DFT results

Formula	Symmetry	measured	Theory	Birefringence	Refractive index n
monoclinic FeLi₄O₆Sb	C2	-	PBEsol+U, on the structure from r2SCAN+U, of the electrons alone, at long wavelengths	0.229	2.036
orthorhombic AlCuSSe	I2₁2₁2₁	-	B3LYP, of the electrons alone, at long wavelengths	0.018	2.387
weberite-type La₃O₇Ta	Cmcm	-	r2SCANh, of the electrons alone, at long wavelengths	0.022	2.063
orthorhombic CsErSe₃Zn	Cmcm	-	HSEsol, of the electrons alone, at long wavelengths	0.286	2.232
α-gadolinium molybdate	-	Gd2Mo3O12 (orthorhombic, Pba2): refractive index = 1.9102 (single crystal, at 532.1 nm, greatest principal value)	HSE06, on the structure from r2SCAN+U+rVV10, of the electrons alone, at long wavelengths	0.051	1.988
Ti3GeO8	Cmmm	-	r2SCAN, of the electrons alone, at long wavelengths	0.223	2.499
tetragonal F₆Rb₃Y	I4/mmm	-	r2SCAN0, of the electrons alone, at long wavelengths	0.023	1.345
orthorhombic Br₄Na₂Pb	Cmmm	-	HSEsol, of the electrons alone, at long wavelengths	0.148	1.826
tetragonal ordered Cd₀.₂Zn₀.₈O	I-4m2	-	r2SCAN, of the electrons alone, at long wavelengths	0.014	2.275
tetragonal red lead	P4₂/mbc	size of the birefringence = 0.01 (tetragonal, at 589 nm), refractive index = 2.42 (at 671 nm, mineralogical index in lithium light)	r2SCANh, of the electrons alone, at long wavelengths	0.038	2.225
monoclinic ordered LiSn₀.₅Si₀.₅S₂	Cm	-	r2SCANh, of the electrons alone, at long wavelengths	0.318	2.414
Sr4CaO5	C2/m	-	r2SCAN0, of the electrons alone, at long wavelengths	0.001	1.798
cubic BeCd₃Te₄	P-43m	-	HSEsol, of the electrons alone, at long wavelengths	0.000	2.685
chalcopyrite lithium aluminum telluride	-	-	B3LYP, of the electrons alone, at long wavelengths	0.065	2.320
orthorhombic BaLu₂O₄	Pnma	-	r2SCANh, of the electrons alone, at long wavelengths	0.028	1.979
rhombohedral B₃₆CMg₃Si₉	R3m	-	r2SCAN, of the electrons alone, at long wavelengths	0.083	3.002
ZrAuIn	F-43m	-	r2SCAN, of the electrons alone, at long wavelengths	0.000	4.550
Mg4ZnSe5	Cmc21	-	HSEsol, of the electrons alone, at long wavelengths	0.028	2.146
monoclinic strontium dialuminate	C2/c	refractive index = 1.614 (at 589 nm, least principal value)	r2SCAN, of the electrons alone, at long wavelengths	0.034	1.630
orthorhombic lithium antimonate	Pnna	-	HSE06, of the electrons alone, at long wavelengths	0.123	1.845
monoclinic SiC₄N₄H₁₀	P2₁	-	r2SCAN, of the electrons alone, at long wavelengths	0.107	1.493
monoclinic InVO4	C2/m	-	HSE06, of the electrons alone, at long wavelengths	0.008	1.906
rhombohedral BiSbTe₃	R3m	-	r2SCAN, of the electrons alone, at long wavelengths	1.236	5.427
hexagonal Be₃O₄Sr	P-62c	-	r2SCANh, of the electrons alone, at long wavelengths	0.014	1.704